First-principles data

Compound; Space group; System; measured; Theory; Remark; Volume [Å³ per atom]
Ca8N2P2TeSe; Amm2; -; -; MACE-MPA-0 (machine-learned potential); -; 24
tetragonal MgSnP2; I-42d; -; -; r²SCAN; -; 25
hexagonal TiPtAl; P63/mmc; -; -; GGA-PBEsol; -; 15
rhombohedral In3Ga4P4As3; R3m; -; -; r²SCAN+rVV10; -; 23
kesterite CZTSe; I-4; uniaxial [001] strain of -1%; unstrained Cu2ZnSnSe4 (I-42m): volume 22.93 Å³/atom (diffraction); PET-OMAD-S (machine-learned potential); -; 23
rhombohedral Ca2BiBr; R-3m; -; -; PET-OMat-S (machine-learned potential); -; 34
monoclinic Ga5N2AsSb2; Cm; -; -; DFT-LDA; -; 19
tetragonal LiCuSc2Se4; I-42m; -; -; GGA-PBEsol; -; 25
Z-phase TaCrN; P4/nmm; -; -; GGA-PBEsol; -; 11
β-yttrium disilicate; -; -; volume 12.91 Å³/atom (100 K, diffraction); PET-OMAD-S (machine-learned potential); -; 13
orthorhombic Au3In; Pmm2; -; Au3In (Pmmn): volume 17.98 Å³/atom (diffraction); GGA-PBEsol; -; 18
tetragonal ZrSn; P4/mmm; -; -; PET-OMAD-S (machine-learned potential); -; 21
Ag; Fm-3m; -0.8% uniaxial strain along [111]; unstrained Ag (Fm-3m): volume 17.05 Å³/atom (293 K, diffraction); CHGNet 0.3.0 (machine-learned potential); -; 18
Sn3Si7; I-4m2; +1.5% uniaxial strain along [110]; -; GFN1-xTB (tight binding); -; 25
CoPSe; P213; -; -; vdW-DF2; -; 17
trigonal Cs3LiMoWO8; P3m1; -; -; AM05; -; 20
tetragonal Zn4SSe2Te; I-42m; uniaxial [001] strain of -3%; -; DFT-LDA; -; 22
cubic Ti3TaO; Pm-3m; -; -; MACE-MPA-0 (machine-learned potential); -; 14
monoclinic In2SSeTe; P21/m; -; -; rVV10; -; 28
tetragonal AgInGeSe4; I-4; -; -; DFT-LDA; -; 25
tetragonal Sn4GeSe5; I4; -; -; PET-OMAD-S (machine-learned potential); -; 26
ScSb3S6; R-3; -; -; r²SCAN; -; 26
MgB2GeO6; R-3; -; -; r²SCAN; -; 9
cubic MgPdAgIn; F-43m; -; -; r²SCAN; -; 18
tetragonal ZrMnPt; P4/nmm; -; -; HSE; not the ground state; 18
Heusler FeCo2Ge; Fm-3m; -; -; MS0; -; 12
chalcopyrite magnesium germanium phosphide; -; -; -; MACE-MPA-0 (machine-learned potential); -; 22
hexagonal W2Ru3Al3; P-6m2; -; -; MS2; -; 14
tetragonal Cu4TiTe4; I-42m; 2 GPa; -; r²SCAN; -; 23
orthorhombic K2PtS2; Immm; (010) plane strained biaxially by +3%; unstrained K2PtS2 (Immm): volume 23.82 Å³/atom (diffraction); PET-OMat-S (machine-learned potential); -; 26
rhombohedral Mg2SSe; R-3m; (0001) plane strained biaxially by +0.5%; -; PET-OMAD-S+D3(BJ) (machine-learned potential); -; 18
MgTiGa2; P4/mmm; -; -; DFT-LDA; -; 16